Calculated properties

GaAl2P2Sb (I-4m2, No. 119), +1% biaxial strain in the (001) plane; vdW-DF3-opt2; calculated energy band gap: 1.0 eV
Zr3Te (Pm-3m, No. 221), on the lattice of Ti3Te; DFT-HSE06; calculated energy band gap: 0.0 eV
KMnF2Cl2 (P4/mmm, No. 123); DFT-HSE06; calculated energy band gap: 0.0 eV
zirconium(IV) selenide (ZrSe2) (R-3m, No. 166), +1.5% biaxial strain in the (0001) plane, other dimensions held; HSE06+D3; calculated energy band gap: 1.2 eV [experiment: unstrained ZrSe2 (P-3m1): band gap = 1.18 eV]
ordered Sn0.25Si0.25Ge0.5 (Pmm2, No. 25); MS0; calculated energy band gap: 0.0 eV
AgAlSiS4 (I-4, No. 82), +0.5% biaxial strain in the (001) plane; M06-HF; calculated energy band gap: 9.0 eV
VAu4 (I4/mmm, No. 139), +3% biaxial strain in the (001) plane; r2SCAN-L; calculated energy band gap: 0.0 eV
NbRuAs (F-43m, No. 216); vdW-DF-cx; calculated energy band gap: 0.3 eV
Al2B4AsP5 (Cm, No. 8); DFT-HSE06; calculated energy band gap: 0.9 eV
germanium disulphide (GeS2) (Ibam, No. 72), on the lattice of SiS2; r2SCAN0; calculated energy band gap: 3.8 eV [experiment: unstrained GeS2 (phase not stated): band gap = 3.4 eV]
Li2Na2SeTe (P4mm, No. 99); LAK; calculated energy band gap: 2.2 eV
Cr7Ge (Pm-3), +1% biaxial strain in the (001) plane, other dimensions held; HISS; calculated energy band gap: 0.0 eV
SrCaMgPAs (Cmc21, No. 36); DD-PBE0; calculated energy band gap: 1.9 eV
Au3SnBi2 (Fmmm, No. 69); r2SCAN+SOC; calculated energy band gap: 0.0 eV
BeAl2Te3Se (P1, No. 1); GLLB-SC; calculated energy band gap: 3.0 eV
Sc2S2Te (Immm, No. 71), +4.5% biaxial strain in the (100) plane, other dimensions held; GW (G0W0 from HSE06); calculated energy band gap: 2.2 eV